MgSiAs₂(001)/Ge(100) stack, coincidence cell 2 | r²SCAN+rVV10 | work of separation (WoS): 1.30 J m⁻² | interface dipole barrier: -0.10 eV
CrS₄SnZn [Imma] | r²SCAN with spin–orbit coupling | orbital magnetic moment of chromium with spins along c: -0.017 μ_B | Cr orbital moment for magnetization along the a axis: -0.017 μ_B
Zr4TiFe5 [P4/mmm] | r²SCAN with spin–orbit coupling | magnetocrystalline anisotropy K: -0.11 MJ/m³ | E_MCA: -0.022 meV per magnetic atom
FeGaIrTa [F4̄3m], 193Ir Mössbauer effect | r²SCAN | iridium quadrupole splitting Δ: -0.19 mm/s | EFG Vzz (Ir): -1.22 ×10²¹ V/m² | η of the EFG at Ir: 0.00
CaFe2AsP [I4mm] | r²SCAN with spin–orbit coupling | Fe orbital magnetic moment (spin quantization axis along [1 1̄ 0]): 0.060 μ_B | orbital magnetic moment of iron with spins along c: 0.055 μ_B
O₆Rh₂U [P4₂/mnm] | GW (G₀W₀@r²SCAN) | calculated minimum direct energy gap: 1.47 eV | quasiparticle renormalization factor Z at the VBM: 0.70 | quasiparticle weight at the conduction band minimum: 0.63 | calculated band gap in the presence of spin-orbit coupling: 1.25 eV | calculated smallest direct gap including spin–orbit coupling (SOC): 1.32 eV
Ag₃BiCd₂O₆ [C2/m], W(Bi), atomic chemical potentials pinned by the products of host decomposition | r²SCAN with HSE06 band edges (remark: further charges may be stable) | defect formation energy at the valence band maximum (q = +1): -0.01 eV
Yb2PtGe6 [Amm2] | r²SCAN | EFG Vzz (Pt): -12.2 ×10²¹ V/m² | η of the EFG at Pt: 0.67
Mg6SnO8 [Fm-3m], Mg on Sn's site, in the growth that favours it most | r²SCAN with HSE06 band edges (remark: further charges may be stable; The perfect crystal gains by a distortion that a defect or a carrier set off in another calculation, so it is probably unstable at 0 K, and these numbers are for the undistorted form) | ΔHf (EF = E_VBM + Eg/2): 1.21 eV
tungstenite (tungsten disulfide) [P6₃/mmc], La(W) | HSE (remark: further charges may be stable) | ZPL position for electron capture by a center of charge 0: 1.19 eV | Franck–Condon shift for electron capture at charge 0: 0.02 eV | vertical emission energy for radiative electron capture by the 0 state: 1.17 eV | emission linewidth at 300 K for electron capture by the 0 charge state: 0.08 eV
CCrGaMn [P6̄m2] | r²SCAN with spin–orbit coupling | orbital magnetic moment of chromium with spins along c: -0.009 μ_B | orbital magnetic moment of manganese with spins along c: 0.010 μ_B | Cr orbital moment for magnetization along the a axis: -0.009 μ_B | Mn orbital moment for magnetization along the a axis: 0.010 μ_B
zinc selenide, Tiᵢ | DD-RSH-CAM (remark: further charges may be stable; this method failed its lab check on such levels) | triple donor level (+3/+2) above Ev: 0.24 eV | double donor level (+2/+1) below Ec: 0.91 eV
I-42d AgInSe2(110) on Pnma PbCl2(101) | r²SCAN+rVV10 with HSE06 band edges (remark: this method missed its lab check) | conduction band offset of AgInSe₂ with respect to PbCl₂: -0.92 eV
Ba₈GaIn₂ [C2/m] | r²SCAN | mean spins by Hirshfeld partitioning (Ga): 0.31 μB
Ba2LaAu6 [P6/mmm], 197Au Mössbauer spectrum | r²SCAN | gold quadrupole splitting Δ: 3.16 mm/s | EFG Vzz (Au): 29.3 ×10²¹ V/m² | η of the EFG at Au: 0.34
O₂₁Se₆Sr₄V₂ [Fdd2], at the r2SCAN geometry | G₀W₀@r²SCAN, plus r²SCAN's shift by spin-orbit coupling | calculated minimum direct energy gap: 5.08 eV [experimental value: band gap = 2.66 eV (powder, UV-vis diffuse reflectance)]
Ti₄VZn₅ [Pmmm] | r²SCAN | convex hull distance ΔE_hull: 25 meV/atom | density of states at the Fermi energy: 0.50 per eV per atom | bare Sommerfeld coefficient: 11.9 mJ/(mol K²)
AsCdGeP [I2₁2₁2₁] | r²SCAN | rms displacement of As along the a axis at 298 K: 0.094 angstrom | rms displacement u_rms of As along [010] at T = 298 K: 0.095 angstrom | r.m.s. amplitude of thermal vibration of As along the c-axis at T = 298 K: 0.097 angstrom | rms displacement of P along the a axis at 298 K: 0.093 angstrom | rms displacement u_rms of P along [010] at T = 298 K: 0.092 angstrom | r.m.s. amplitude of thermal vibration of P along the c-axis at T = 298 K: 0.099 angstrom
C10H9Cl2HgN3 [P-1] | r²SCAN+rVV10 | EFG Vzz (Hg): 23.4 ×10²¹ V/m² | η of the EFG at Hg: 0.51 | Hg quadrupolar coupling constant CQ (absolute value): 219 MHz | frequency of the uppermost Hg NQR line: 114 MHz
Ti2NbIn2 [C2/m] | r²SCAN (remark: The state that began with all its spins parallel has lost its moments, and lies 6.4 meV per spin above this order in r2SCAN, which is far less than parallel spins do in the model. So its spins don't follow the model, and none of these values can be relied on) | speed of the fastest magnons: 43 km s⁻¹
NRhSc₃ [Cmcm] | r²SCAN | density of electronic states at εF: 0.40 per eV per atom
NiAl(110) deposited on PbF₂(110) | r²SCAN+rVV10 with HSE06 band edges (remark: this method failed a lab check: a barrier's change between two metals on one substrate) | electron injection barrier: 1.48 eV
Al₇CuY₂ [P4mm] | r²SCAN | Bader partial charge averaged over Al sites: 0.03 e
F₈Ge₃ [P2₁/c], O(F), crystallographic site 4e at (0.02, 0.56, 0.36), synthesis conditions most favoring the defect | r²SCAN+rVV10 with HSE06 band edges | ΔHf (EF = E_VBM + Eg/2): 0.76 eV
Er5Ga3 on GaN(0001) | r²SCAN | interfacial energy γ: -0.35 J m⁻²
Br₈ClNb₂ [P1̄] | r²SCAN+rVV10 shifted to the HSE06 gap | calculated absorption onset energy minus bandgap: 0.04 eV | photon energy hν at the 10 per micron onset of direct absorption: 0.72 eV | optical absorption coefficient for vertical transitions at a wavelength of 589 nm: 0.034 per μm | ideal solar cell efficiency for a 0.5 μm thick absorber with direct absorption only: 16.0 %
RuPtGa2 [P4/mmm] | r²SCAN | EFG Vzz (Pt): 16.9 ×10²¹ V/m² | η of the EFG at Pt: 0.00
IrMnSi₂Y [I4̄m2] | r²SCAN with spin–orbit coupling | magnetocrystalline anisotropy K: 1.30 MJ/m³ | E_MCA: 0.66 meV per magnetic atom
Sr₃BiN(100)/AgTcO₄(001) stack | r²SCAN+rVV10 | potential step due to the interface dipole: -3.30 eV
PtTa₅W₄ [P4/mmm] | r²SCAN | EFG Vzz (Pt): -17.2 ×10²¹ V/m² | η of the EFG at Pt: 0.00
LaCo [R-3m] | r²SCAN with spin–orbit coupling | magnetocrystalline anisotropy K: 0.32 MJ/m³ | E_MCA: 0.10 meV per magnetic atom | anisotropy field: 1.8 T | κ (magnetic hardness): 1.40 | upper limit of the energy product: 42 kJ/m³
O₃SmV [P2₁/c] | r²SCAN+U | electron effective mass in a direction tilted 21 degrees from the perpendicular to the ab plane: 4.5 mₑ | effective mass of electrons at an angle of 16° to [101̄]: 7.0 mₑ | electron effective mass along b: 9.0 mₑ